Calculated properties

According to MEAM (force field), Co3Ni (space group I4/mmm) has a mean atomic volume of 11.0 A^3/atom. At the WC level, orthorhombic Pt$_5$Cu (space group Cmmm, No. 65) shows a mean atomic volume of 14.6 A^3/atom. At the PET-OMat-S (machine-learned potential) level, cubic CoAl$_2$ (space group Fm$\bar{3}$m, No. 225) shows a mean atomic volume of 15.1 A^3/atom. At the PET-OMat-S (machine-learned potential) level, NiRuAl3 (space group Cmcm) shows a mean atomic volume of 13.4 A^3/atom. According to DFT-PBEsol, Pt2SiGe2 (space group R3m) has a mean atomic volume of 20.5 A^3/atom. According to PET-OMat-S+D3(BJ) (machine-learned potential), B2 strontium selenide has a mean atomic volume of 26.8 A^3/atom. In experiments on SrSe (Fm-3m), the volume is 30.23 Å³/atom (diffraction). According to PET-OMat-S (machine-learned potential), orthorhombic CoNiSi$_2$ (space group Pmc2$_1$, No. 26) has a mean atomic volume of 11.9 A^3/atom. According to DFT-PBEsol, Fe7Ni (space group Pmmm) (+2% biaxial strain in the (100) plane) has a mean atomic volume of 11.2 A^3/atom. According to vdW-DF-cx, tetragonal silver gallium telluride (space group P$\bar{4}$m2, No. 115) has a mean atomic volume of 30.7 A^3/atom. In the lab, AgGaTe2 (I-42d) shows a volume of 29.51 Å³/atom (diffraction). According to GFN1-xTB (tight binding), hexagonal TaW$_3$Se$_8$ (space group P$\bar{6}$m2, No. 187) (+0.8% biaxial strain in the (0001) plane) has a mean atomic volume of 19.0 A^3/atom. At the DFT-HSE06 level, ScGaAl2N4 (space group Pm) (Pm order with 62% unlike pairs) shows a mean atomic volume of 11.5 A^3/atom. At the optB88-vdW level, Ti₂SiSbTe₂ (space group P-4m2) shows a mean atomic volume of 21.1 A^3/atom.